When SrYAgSe3 (space group Cmcm) is calculated with r²SCAN, the unit cell dimension a is 4.182 Å, the lattice parameter b is 13.82 Å and the c-axis lattice parameter is 10.71 Å.
We ran r²SCAN on a sheet of TaNi2Te3 and found that its unit cell dimension a is 3.708 Å, its lattice parameter b is 10.70 Å and its vertical height h between the lowest and highest atoms is 3.859 Å.
We ran r²SCAN on MoPt2 (space group C2/m) and found that its unit cell dimension a is 4.826 Å, its lattice parameter b is 8.317 Å, its c-axis lattice parameter is 2.762 Å, its density is 17.76 g cm⁻³, its mean distance to the closest neighbouring atom is 2.731 Å and its mean separation ⟨d⟩ between molybdenum and its 12 closest neighbors is 2.773 Å.
When CrVO4-type TlPO4 is calculated with r²SCAN, the unit cell dimension a is 5.441 Å, the lattice parameter b is 8.095 Å and the c-axis lattice parameter is 7.151 Å. In the lab, TlPO4 (Cmcm) shows a = 5.395, b = 8.01, c = 7.071 Å (diffraction, on the paper's own axes).
We ran HSE06 on a Pb-on-Ni substitution in 2H-BaNiO3 (substituted fraction x = 1/6) and found that its unit cell dimension a is 5.703 Å, its c-axis lattice parameter is 4.964 Å, its average distance from the dopant site to its 6 nearest neighbors is 2.150 Å and its relative change in mean atomic volume is 6.123 %.
When chalcopyrite ZnSiAs2 is calculated with r²SCAN, the unit cell dimension a is 5.607 Å and the c-axis lattice parameter is 10.93 Å. When ZnSiAs2 (I-42d) is measured, a = 5.61, c = 10.88 Å.
When a Ti-on-Ta substitution in monoclinic GdTaO4 (space group P2/c) (substituted fraction x = 1/4) is calculated with PBEsol, the unit cell dimension a is 5.116 Å, the lattice parameter b is 5.442 Å, the c-axis lattice parameter is 5.335 Å, the average distance from the dopant site to its 6 nearest neighbors is 2.012 Å and the relative change in mean atomic volume is -1.145 %.
We ran r²SCAN on a Bi-on-Sn substitution (next to 2 Ge and 2 Sn) in orthorhombic ordered Sn0.5Ge0.25Si0.25 (space group I2_12_12_1) (substituted fraction x = 1/16) and found that its unit cell dimension a is 6.096 Å, its lattice parameter b is 6.111 Å, its c-axis lattice parameter is 12.06 Å, its average distance from the dopant site to its 4 nearest neighbors is 2.862 Å and its relative change in mean atomic volume is 1.230 %.
When a Pb-on-In substitution in tetragonal In2GaP2Sb (space group I-4m2) (substituted fraction x = 1/10) is calculated with r²SCAN, the unit cell dimension a is 4.227 Å, the c-axis lattice parameter is 18.14 Å, the average distance from the dopant site to its 4 nearest neighbors is 2.806 Å and the relative change in mean atomic volume is 1.541 %.
When monoclinic Hf7TaC6N2 (space group Cm) is calculated with r²SCAN, the unit cell dimension a is 5.622 Å, the lattice parameter b is 3.246 Å and the c-axis lattice parameter is 21.28 Å.
We ran r²SCAN on a Ge-on-Al substitution in tetragonal Al2SiTe (space group I-42d) (substituted fraction x = 1/16) and found that its unit cell dimension a is 5.976 Å, its c-axis lattice parameter is 11.85 Å, its average distance from the dopant site to its 4 nearest neighbors is 2.629 Å and its relative change in mean atomic volume is 0.060 %.
We ran r²SCAN on Al substituting for Si in Rh2Si (space group Pnma) (1 in 8) and found that its unit cell dimension a is 5.389 Å, its lattice parameter b is 3.943 Å, its c-axis lattice parameter is 7.432 Å, its average distance from the dopant site to its 10 nearest neighbors is 2.607 Å and its relative change in mean atomic volume is 0.147 %.
When orthorhombic Ba2ZnSi3 (space group Fmmm) is calculated with r²SCAN, the unit cell dimension a is 8.352 Å, the lattice parameter b is 10.27 Å and the c-axis lattice parameter is 14.47 Å.
We ran r²SCAN on an Ag-on-Ir substitution (12-fold site) in tetragonal Y2HfIr3 (space group P4/mmm) (substituted fraction x = 1/27) and found that its unit cell dimension a is 3.266 Å, its c-axis lattice parameter is 10.79 Å, its average distance from the dopant site to its 12 nearest neighbors is 3.077 Å and its relative change in mean atomic volume is 0.480 %.
We ran r²SCAN on monoclinic TiWCo2Si4 (space group P2/m) and found that its unit cell dimension a is 5.091 Å, its lattice parameter b is 2.834 Å, its c-axis lattice parameter is 7.189 Å, its density is 7.394 g cm⁻³, its mean distance to the closest neighbouring atom is 2.387 Å and its mean separation ⟨d⟩ between cobalt and its 6 closest neighbors is 2.373 Å.
We ran r²SCAN on a Bi-on-S substitution in hexagonal KLiS (space group P6_3/mmc) (substituted fraction x = 1/8) and found that its unit cell dimension a is 4.266 Å, its c-axis lattice parameter is 9.257 Å, its average distance from the dopant site to its 3 nearest neighbors is 2.769 Å and its relative change in mean atomic volume is 6.977 %.
We ran r²SCAN on an In-on-Pd substitution (site 1 of 4) in tetragonal NbPd9Ag2 (space group P4/mmm) (substituted fraction x = 1/18) and found that its unit cell dimension a is 4.014 Å, its c-axis lattice parameter is 11.68 Å, its average distance from the dopant site to its 12 nearest neighbors is 2.782 Å and its relative change in mean atomic volume is 1.705 %.
We ran r²SCAN on a Pt-on-Ag substitution (next to 8 Ag and 4 Sn) in orthorhombic Ag7In2Ga2Sn (space group Cmmm) (substituted fraction x = 1/14) and found that its unit cell dimension a is 5.735 Å, its lattice parameter b is 6.170 Å, its c-axis lattice parameter is 13.00 Å, its average distance from the dopant site to its 12 nearest neighbors is 2.972 Å and its relative change in mean atomic volume is -1.413 %.
When Cd substituting for Hg (site 1 of 2) in Hg (space group P63/mmc) (6.25% Cd) is calculated with r²SCAN, the unit cell dimension a is 3.387 Å, the c-axis lattice parameter is 10.79 Å, the average distance from the dopant site to its 12 nearest neighbors is 3.343 Å and the relative change in mean atomic volume is -3.341 %.
When triclinic Hf5N2 (space group P-1) is calculated with r²SCAN, the unit cell dimension a is 5.504 Å, the lattice parameter b is 6.095 Å and the c-axis lattice parameter is 7.614 Å.
We ran r²SCAN on tetragonal Sc5Te4 (space group I4/m) and found that its unit cell dimension a is 11.05 Å and its c-axis lattice parameter is 4.051 Å.
We ran r²SCAN on an Al-on-Ni substitution in perovskite KNiF3 (space group Pm-3m) (substituted fraction x = 1/6) and found that its unit cell dimension a is 4.002 Å, its average distance from the dopant site to its 6 nearest neighbors is 1.816 Å and its relative change in mean atomic volume is 0.634 %.
When Ag substituting for Cu (site 1 of 2) in Cu3PSe4 (space group Pmn21) (1 in 12) is calculated with r²SCAN, the unit cell dimension a is 7.761 Å, the lattice parameter b is 6.670 Å, the c-axis lattice parameter is 6.409 Å, the average distance from the dopant site to its 4 nearest neighbors is 2.620 Å and the relative change in mean atomic volume is 1.674 %.
When RuFeP4 (space group P2/m) is calculated with r²SCAN, the unit cell dimension a is 5.023 Å, the lattice parameter b is 2.820 Å and the c-axis lattice parameter is 5.772 Å.